* B1 Na1 O4 Si1 (P6_3): r2SCAN+rVV10 static dielectric constant ε0 6.3
* Be2 Ni1 Pt3 (Cmcm): DFT (r2SCAN) calculated band-gap energy 0.00 eV
* Mo1 Sb1 Ti4 (Cmmm): DFT (r2SCAN) magnetic moment 0.00 μ_B/atom
* Cd1 K2 P2 Rb2 (R-3m): r2SCAN+rVV10 formation energy from the elements -0.45 eV/atom
* TiSnO4 (Cmm2): an optimally tuned hybrid with spin-orbit coupling calculated band-gap energy 3.94 eV
* zinc thioindate (R3m): r2SCAN+rVV10 m*_DOS,e 0.17 mₑ, effective electron mass mn* in the direction of lowest mass 0.17 mₑ, effective electron mass mn* in the direction of largest mass 0.19 mₑ, energy separation to the next conduction band at the CBM 0.58 eV, hole density-of-states effective mass 2.34 mₑ, effective hole mass mh* along the direction of smallest mass 0.54 mₑ
* Au1 K1 Te2 (P4/mbm): DFT (r2SCAN) ion-clamped dielectric constant 9.52
* zirconium(IV) oxide (Pnma), temperature: 300: self-consistent phonons (a learned potential corrected by PBEsol, on DFT's structure as the potential relaxed it when warm) minimum static SCPH frequency in the superlattice at 300 K with a PBEsol-corrected potential 37 cm⁻¹, static-limit frequency of the softest cell-doubling zone-boundary mode at 300 K from SCPH with a PBEsol-corrected interatomic potential 37 cm⁻¹, static SCPH frequency of the lowest Γ-point optical mode at 300 K with a PBEsol-corrected potential 57 cm⁻¹, anharmonicity measure σ at 300 K (SCPH, PBEsol-corrected potential) 0.20, V_atom (300 K, SCPH, PBEsol-corrected machine-learned force field) 11.76 Å^3/atom, SCPH phonon free energy at 300 K using a machine-learned potential corrected to PBEsol 47.9 meV/atom [measured: ZrO2 (P21/c): volume 11.73 Å³/atom (298 K, diffraction)]
* LiZnP (P63mc): hybrid DFT (HSE06) calculated band-gap energy 1.98 eV [measured: LiZnP (F-43m): band gap 2.12 eV (95 K)]
* P2 Rb1 Sb1 Zn4 (R-3m): DFT (r2SCAN) formation energy from the elements -0.32 eV/atom
* bismuth(III) iodide (R-3c): r2SCAN+rVV10 cell volume per atom 41.7 Å^3/atom [measured: BiI3 (R-3): volume 42.23 Å³/atom (diffraction)]
* K2BaHgBi2 (Pmc21): r2SCAN+rVV10 width of the energy window where the principal components of Re ε differ in sign 0.00 eV, chroma C* 3, lightness L* 69, CIE a* 1, CIE 1976 colour parameter b* 2, planar-surface αs 61 %